Calculated properties

Crystal & Symmetry & System & Theory & Remark & Cell volume per atom [Å³/atom] & expt. \\
\hline
InGa2As3 & P63mc & - & r²SCAN+D4 & - & 24 & - \\
Zn3PSb & Pmm2 & -2.4% (001) biaxial strain & MACE-MPA-0 (machine-learned potential) & - & 22 & - \\
AlSb & - & under uniaxial strain of +0.5% in the [111] direction & GGA-PBEsol & - & 29 & unstrained AlSb (F-43m): volume = 28.86 Å³/atom (diffraction) \\
InTe & P63/mmc & - & r²SCAN+D3(BJ)-ATM & - & 36 & InTe (Fm-3m): volume = 29.22 Å³/atom (diffraction) \\
BiCoS3 & P4mm & +1% uniaxial strain along [001] & DFT-LDA & - & 19 & - \\
AgO & P42/mmc & -0.8% biaxial strain in the (001) plane & r²SCAN & - & 14 & unstrained AgO (C2/c): volume = 13.31 Å³/atom (diffraction) \\
Be12Cr & I4/mmm & - & GGA-PBEsol & - & 8 & - \\
MgTe & P63/mmc & at 8 GPa & PET-OMAD-S (machine-learned potential) & - & 27 & MgTe (P63mc) at ambient pressure: volume = 32.42 Å³/atom (diffraction) \\
Ni3Au & Pm-3m & - & WC & - & 12 & - \\
Fe3Cu4In & Pmmm & - & GGA-PBEsol & - & 12 & - \\
Ti3AlN4 & P3m1 & - & GGA-PBEsol & - & 12 & - \\
PtCu4 & R-3m & +0.5% (0001) biaxial strain & r²SCAN & - & 13 & - \\
Pt5Ni3Si8 & Pm & external pressure of 4.5 GPa & PET-OMat-S (machine-learned potential) & - & 14 & - \\
SrSnO3 & P4/mbm & -2.25% (001) biaxial strain & GGA-PBE & - & 13 & unstrained SrSnO3 (Pnma): volume = 13.07 Å³/atom (diffraction) \\
HfTiC2 & C2/m & +1.2% (100) biaxial strain & r²SCAN & - & 12 & - \\
V2MoRu & Fm-3m & external pressure of 6 GPa & GGA-PBEsol & - & 13 & - \\
Ag4FeO3 & Cc & - & PBE+U & - & 15 & - \\
MnVAs2 & P-3m1 & - & PET-OMat-S (machine-learned potential) & - & 16 & - \\
AlInGa2O6 & P-3m1 & -1.5% (10-10) biaxial strain & GGA-PBE & - & 11 & - \\
HfZrTi2O8 & Cm & under uniaxial strain of -1% in the [010] direction & GGA-PBEsol & - & 13 & - \\
Pd2Ga & P-62m & - & DFT-LDA & - & 14 & Pd2Ga (Pnma): volume = 14.54 Å³/atom (diffraction) \\
CoPdF4 & Cmmm & - & SevenNet-0 (machine-learned potential) & - & 13 & - \\
Sr2ZrNbO6 & I4/m & - & r²SCAN & - & 14 & - \\
BaNb3O6 & R3m & -1% uniaxial strain along [0001] & PET-OMat-S (machine-learned potential) & - & 13 & unstrained BaNb3O6 (R3m): volume = 13.19 Å³/atom (diffraction) \\
P-AuBr & - & - & r²SCAN+rVV10 & - & 27 & volume = 28.02 Å³/atom (diffraction) \\
CdSSe4 & Pmn21 & under uniaxial strain of -0.8% in the [100] direction & MACE-MPA-0+D3(BJ) (machine-learned potential) & - & 31 & - \\
SrPbTi2O6 & Pmm2 & - & GGA-PBE & - & 14 & - \\
Sn3GeO8 & R-3 & - & rigid-ion Morse (force field) & - & 11 & - \\
In2Ga2N3As & R3m & - & GFN1-xTB (tight binding) & doubtful: it relaxed to a cell whose proportions differ from the given one's by over 8% & 16 & - \\
Ba3Sr2Bi3 & P-4m2 & - & GGA-PBE & - & 44 & - \\
Ti2HfMoSi4 & Pmm2 & - & PET-OMat-S (machine-learned potential) & - & 16 & - \\
LuLaIr6B4 & P6/mmm & -3% uniaxial strain along [0001] & GGA-PBE & - & 14 & - \\